Task: estimate the PBEsol result for zirconium silicon sulfide in P4/nmm, no. 129 (remark: without LO-TO splitting).
Answer: top zone-centre optical mode 363 cm⁻¹
When it is measured, the highest zone-centre phonon is 347 cm⁻¹ (tetragonal PbFCl-type, single crystal, 300 K, Raman spectroscopy).

Task: estimate the r2SCANh result for aluminium arsenide (remark: without LO-TO splitting).
Answer: top zone-centre optical mode 361 cm⁻¹
Experiment gives AlAs (F-43m) a highest zone-centre phonon of 363 cm⁻¹ (zinc blende, Raman).

Q: What does BEEF-vdW give for B1 potassium bromide (remark: without LO-TO splitting)?
A: The top zone-centre optical mode is 106 cm⁻¹.
Experimentally, KBr (Fm-3m) has a highest zone-centre phonon of 115 cm⁻¹ (film, far-infrared transmission).

Task: estimate the PET-OMAD, harmonic, on a structure that the potential relaxed and DFT didn't result for chalcopyrite copper indium disulfide in I-42d, no. 122 (remark: without LO-TO splitting).
Answer: top zone-centre optical mode 314 cm⁻¹
Experimentally, it has a highest zone-centre phonon of 328 cm⁻¹ (infrared spectroscopy).

Task: estimate the OFR2 result for CuFeS2 in I-42d (remark: without LO-TO splitting).
Answer: top zone-centre optical mode 370 cm⁻¹

Task: estimate the revPBE+D3 result for B1 rubidium iodide (remark: without LO-TO splitting).
Answer: top zone-centre optical mode 74 cm⁻¹
As measured, RbI (Fm-3m) has a highest zone-centre phonon of 76 cm⁻¹ (film, far-infrared transmission).

Task: estimate the LDA result for monoclinic potassium lutetium double tungstate (remark: without LO-TO splitting).
Answer: top zone-centre optical mode 935 cm⁻¹

Task: estimate the BEEF-vdW result for aluminium antimonide (remark: without LO-TO splitting).
Answer: top zone-centre optical mode 303 cm⁻¹
As measured, it has a highest zone-centre phonon of 319 cm⁻¹ (infrared reststrahlen reflectivity).

Q: What does PET-MAD, harmonic, on a structure that the potential relaxed and DFT didn't give for tiemannite (mercury(II) selenide) (remark: without LO-TO splitting)?
A: The top zone-centre optical mode is 111 cm⁻¹.
When it is measured, the highest zone-centre phonon is 133 cm⁻¹ (90 K, Raman scattering).

Q: What does BLYP give for spinel cadmium dichromium tetraoxide in Fd-3m, no. 227 (remark: without LO-TO splitting)?
A: The top zone-centre optical mode is 631 cm⁻¹.
When it is measured, the highest zone-centre phonon is 647 cm⁻¹ (cubic spinel, single crystal, 290 K, Raman scattering).

Q: What does AM05 give for rocksalt europium monotelluride in Fm-3m, no. 225 (remark: without LO-TO splitting)?
A: The top zone-centre optical mode is 120 cm⁻¹.
Experiment gives EuTe (Fm-3m) a highest zone-centre phonon of 110 cm⁻¹ (at 5 K, by far-infrared transmission, on a film).

Q: What does revTPSS give for orthorhombic strontium bismuth niobium oxide (remark: without LO-TO splitting)?
A: The top zone-centre optical mode is 867 cm⁻¹.

Task: estimate the r2SCAN result for the scandium chromium oxide Sc3CrO6 in R-3, no. 148 (remark: without LO-TO splitting).
Answer: top zone-centre optical mode 697 cm⁻¹

Task: estimate the r2SCAN+D4 result for lithium yttrium fluoride in I4_1/a, no. 88 (remark: without LO-TO splitting).
Answer: top zone-centre optical mode 481 cm⁻¹
Experiment gives it a highest zone-centre phonon of 447 cm⁻¹ (Raman).

Q: What does LAK give for m-lanthanum orthovanadate (remark: without LO-TO splitting)?
A: The top zone-centre optical mode is 889 cm⁻¹.
As measured, it has a highest zone-centre phonon of 882 cm⁻¹ (single crystal, polarized Raman).

Q: What does SCAN give for titanium(III) nitride (remark: without LO-TO splitting)?
A: The top zone-centre optical mode is 531 cm⁻¹.

Task: estimate the r2SCAN0 result for EuPd2Si2 in I4/mmm (remark: without LO-TO splitting).
Answer: top zone-centre optical mode 363 cm⁻¹
As measured, it has a highest zone-centre phonon of 339 cm⁻¹ (tetragonal ThCr2Si2-type, single crystal, 300 K, Raman scattering).

Q: What does vdW-DF3-opt2 give for calcia (remark: without LO-TO splitting)?
A: The top zone-centre optical mode is 281 cm⁻¹.
As measured, it has a highest zone-centre phonon of 311 cm⁻¹.

Task: estimate the LDA result for Co3O4 in Fd-3m (remark: without LO-TO splitting).
Answer: top zone-centre optical mode 658 cm⁻¹
When it is measured, the highest zone-centre phonon is 689.6 cm⁻¹ (polycrystal, 295 K, Raman).

Task: estimate the LAK result for Ba3V2O8 in R-3m (remark: without LO-TO splitting).
Answer: top zone-centre optical mode 864 cm⁻¹

Task: estimate the r2SCAN+D3 result for muriate of potash (remark: without LO-TO splitting).
Answer: top zone-centre optical mode 154 cm⁻¹
As measured, it has a highest zone-centre phonon of 145.4 cm⁻¹.